First-principles data

With DFT-PBEsol, we obtain for SbNi2GaO6 in R3 a volume of 10.2 Å³ per atom. With DFT-PBEsol, we obtain for MgCu2ZnO4 in C2 a volume of 10.9 Å³ per atom. With r2SCAN+rVV10, we obtain for C2GeSi in R3m a volume of 12.0 Å³ per atom. Calculations on U3Si (triuranium silicide) in I4/mcm with HISS yield a volume of 18.7 Å³ per atom. When it is measured, the volume is 19.77 Å³/atom (diffraction).